First-principles data

Tl2AgF6 (P42/mnm) by r²SCAN -> theoretical band gap in the presence of spin-orbit coupling 0.00 eV
Ba2Au3Ga4Ge (P-4m2) by r²SCAN -> theoretical band gap in the presence of spin-orbit coupling 0.00 eV
Y6BiSb5 (C2/m) by HSE -> theoretical band gap in the presence of spin-orbit coupling 0.00 eV
PdTe2Se4 (Cmmm) by HSE -> theoretical band gap in the presence of spin-orbit coupling 0.00 eV
Mg4IrZn2 (R-3m) by r²SCAN -> theoretical band gap in the presence of spin-orbit coupling 0.00 eV
Pt2InS3 (P-3m1) by HSE -> theoretical band gap in the presence of spin-orbit coupling 0.00 eV
IrIn3 (Pnma) by r²SCAN -> theoretical band gap in the presence of spin-orbit coupling 0.00 eV; vs experiment: IrIn3 (P42/mnm): band gap 0 eV (metallic, no gap)
Ca2RhIrN2 (Pmmm) by HSE -> theoretical band gap in the presence of spin-orbit coupling 0.00 eV
BiGeTe3 (P21/m) by r²SCAN+rVV10 -> theoretical band gap in the presence of spin-orbit coupling 0.00 eV
CoPt3 (Imm2) by r²SCAN -> theoretical band gap in the presence of spin-orbit coupling 0.00 eV
K3Ce3PuSe8 (R-3m) by r²SCAN+rVV10 -> theoretical band gap in the presence of spin-orbit coupling 0.00 eV
TlNiIO6 (P312) by r²SCAN -> theoretical band gap in the presence of spin-orbit coupling 0.00 eV
Ba4PAt3 (Cmmm) by HSE -> theoretical band gap in the presence of spin-orbit coupling 0.00 eV
Ba3PbRhO6 (R-3c) by HSE -> theoretical band gap in the presence of spin-orbit coupling 0.00 eV
CrPt5P (P4/mmm) by r²SCAN -> theoretical band gap in the presence of spin-orbit coupling 0.00 eV
MgPtZn11 (C2/m) by r²SCAN -> theoretical band gap in the presence of spin-orbit coupling 0.00 eV
Li3Mn2PuS6 (C2/m) by r²SCAN -> theoretical band gap in the presence of spin-orbit coupling 0.00 eV
MnRhPdPt (Pmmm) by r²SCAN -> theoretical band gap in the presence of spin-orbit coupling 0.00 eV
La5Pt2Ag (I4/mcm) by r²SCAN -> theoretical band gap in the presence of spin-orbit coupling 0.00 eV
ZrAgInSn (Pmmm) by r²SCAN -> theoretical band gap in the presence of spin-orbit coupling 0.00 eV
Eu4LuSn3S12 (Pmc21) by r²SCAN -> theoretical band gap in the presence of spin-orbit coupling 0.00 eV
Fr2NaMnAs2 (Ibam) by r²SCAN+rVV10 -> theoretical band gap in the presence of spin-orbit coupling 0.00 eV
Hf2MnCo3 (R-3m) by r²SCAN -> theoretical band gap in the presence of spin-orbit coupling 0.00 eV
LaIn6Sn (Cmmm) by r²SCAN -> theoretical band gap in the presence of spin-orbit coupling 0.00 eV